Calculated properties

DFT-PBE gives platinum diphosphide (C2/c, no. 15) a volume of 17.2 Å³/atom. As measured, PtP2 (Pa-3) has a volume of 15.40 Å³/atom (diffraction). PBE+D3(BJ) predicts that MgSn2ZnO4 (I4mm, no. 107) has a volume of 17.0 Å³/atom. rigid-ion Morse (force field) gives silicon dioxide (Fddd, no. 70) a volume of 13.8 Å³/atom. As measured, SiO2 (P3221) has a volume of 12.57 Å³/atom (diffraction). PET-OMat-S+D3(BJ) (machine-learned potential) gives TiSnS2Se2 (P3m1, no. 156) a volume of 22.2 Å³/atom. MACE-MPA-0 (machine-learned potential) gives ScSi2TaO8 (I-4, no. 82) a volume of 9.7 Å³/atom. MACE-MPA-0 (machine-learned potential) predicts that filled skutterudite LaFe4Sb12 (+1.5% equibiaxial strain in (111)) has a volume of 22.8 Å³/atom. DFT-PBEsol predicts that Ga5AlAs6 (Cm, no. 8) ([001] axis strained uniaxially by +0.8%) has a volume of 23.1 Å³/atom. rev-vdW-DF2 gives Ge2BiAsTe5 (P3m1) a volume of 29.3 Å³/atom. GFN1-xTB (tight binding) gives W3MoSe8 (Pmm2, no. 25) (+4.5% equibiaxial strain in (010)) a volume of 20.5 Å³/atom. MACE-MPA-0 (machine-learned potential) predicts that Ba3HfSnO7 (I4mm) has a volume of 16.1 Å³/atom. DFT-PBEsol gives Cd2SSe (P3m1, no. 156) a volume of 26.5 Å³/atom. MACE-MPA-0 (machine-learned potential) predicts that hcp erbium metal (remark: not the ground state) has a volume of 30.5 Å³/atom. Experimentally, it has a volume of 30.50 Å³/atom (43 K, diffraction). rev-vdW-DF2 gives Pb3SO6 (Cmcm, no. 63) a volume of 18.1 Å³/atom. In the lab, Pb3SO6 (P21/m) shows a volume of 16.23 Å³/atom (diffraction). PET-OMat-S (machine-learned potential) gives Ba3SrMn4O12 (P-3m1, no. 164) (remark: not the ground state) a volume of 13.1 Å³/atom. DFT-r2SCAN gives ZrTiMo2Si4 (Pmm2) (-2% uniaxial strain along [001]) a volume of 15.6 Å³/atom. DFT (LDA) gives arsenic (Cmce, no. 64) (1 GPa) a volume of 21.4 Å³/atom. When As (Cmce) at ambient pressure is measured, the volume is 22.43 Å³/atom (diffraction). PET-OMat-S (machine-learned potential) predicts that SnGe3Si2N8 (Imm2, no. 44) (+1% equibiaxial strain in (001)) has a volume of 10.3 Å³/atom. SevenNet-0 (machine-learned potential) gives CaPd5 (P6/mmm) (-1.6% biaxial strain in the (0001) plane) a volume of 18.2 Å³/atom. In experiments on unstrained CaPd5 (P6/mmm), the volume is 16.15 Å³/atom (diffraction). DFT-PBE predicts that C15 ScIr2 (Fd-3m) has a volume of 16.9 Å³/atom. When it is measured, the volume is 16.53 Å³/atom (diffraction). WC gives ScInN2 (P-1) a volume of 12.1 Å³/atom. BLYP predicts that WNbSi4 (C2/m) has a volume of 15.0 Å³/atom. DFT-PBE gives Zr4C3N (R-3m, no. 166) a volume of 12.9 Å³/atom. DFT-PBEsol gives PdZnPb8 (C222) (+2.4% biaxial strain in the (010) plane) a volume of 27.9 Å³/atom. LAK predicts that SrHfCu10 (P6/mmm, no. 191) (-1.5% equibiaxial strain in (10-10)) has a volume of 15.0 Å³/atom. PET-MAD-S 1.6 (machine-learned potential) predicts that In4BAl3N8 (Cm, no. 8) has a volume of 12.3 Å³/atom. DFT-PBEsol gives L10 PtFe (remark: not the ground state) a volume of 13.3 Å³/atom. Experimentally, PtFe (P4/mmm) has a volume of 13.70 Å³/atom (diffraction). DFT-PBEsol predicts that Co3Ni (P-6m2, no. 187) has a volume of 10.4 Å³/atom. PBE+D3(BJ) predicts that rhombohedral antimony (R-3m, no. 166) (3 GPa) has a volume of 28.5 Å³/atom. In experiments on Sb (R-3m) at ambient pressure, the volume is 29.96 Å³/atom (4 K, diffraction). PET-OMat-S (machine-learned potential) predicts that GaAlN2 (Pm, no. 6) has a volume of 9.1 Å³/atom. DFT-PBEsol gives YNiSb (F-43m) a volume of 20.6 Å³/atom. In experiments on YNiSb (F-43m), the volume is 20.96 Å³/atom (diffraction). MACE-MPA-0 (machine-learned potential) predicts that cobalt monoxide (R3m, no. 160) (remark: doubtful) has a volume of 12.3 Å³/atom. Experiment gives CoO (Fm-3m) a volume of 9.68 Å³/atom (diffraction). SevenNet-l3i5 (machine-learned potential) predicts that TiSiO4 (F-43m) has a volume of 21.0 Å³/atom.